compound  symmetry  system  experimental value  functional  remark  result
tetragonal Eu<sub>3</sub>Mg<sub>4</sub>Sr  P4/mmm  -  -  hybrid DFT (HSE06)  without LO-TO splitting  highest optical phonon frequency at Γ 167 1/cm
monoclinic C<sub>2</sub>H<sub>6</sub>Hg<sub>2</sub>O<sub>6</sub>S<sub>2</sub>  C2/c  at 6 GPa  -  HSEsol+SOC  -  conduction-band effective mass 0.71 mₑ
monoclinic Fe<sub>4</sub>NiPt<sub>3</sub>  C2/m  -  -  PET-OMat-S (machine-learned potential)  -  bulk elastic modulus 174 GPa
tetragonal FOTi  P4<sub>1</sub>2<sub>1</sub>2  -  -  HSEsol  -  magnetic moment per atom 0.33 Bohr magnetons per atom
Ir3Pt2Ni  C2/m  -  -  DFT (PBEsol)  -  θ<sub>D</sub> from the mean sound velocity 377.6 K
CsCl-type LaSb  Pm-3m  -  LaSb (Fm-3m): volume = 33.93 Å³/atom (diffraction)  PET-OMat-S (machine-learned potential)  -  mean atomic volume 31.3 Å^3/atom
monoclinic LiNiS<sub>2</sub>  C2/m  at 6 GPa  -  DFT (r2SCAN)  -  electronic DOS in a window of about ±0.4 eV centered on the Fermi energy 0.601 states/eV per atom
tetragonal Ba<sub>2</sub>CdCu<sub>2</sub>Mg<sub>4</sub>Zn  P4mm  -  -  DFT (r2SCAN)  -  density ρ 4.374 g/cm³; average nearest-neighbor distance 2.909 angstrom; unit-cell parameter a 4.516 angstrom; c 25.19 angstrom; mean distance d<sub>avg</sub> of the 5 nearest atoms from the Cu site 2.790 angstrom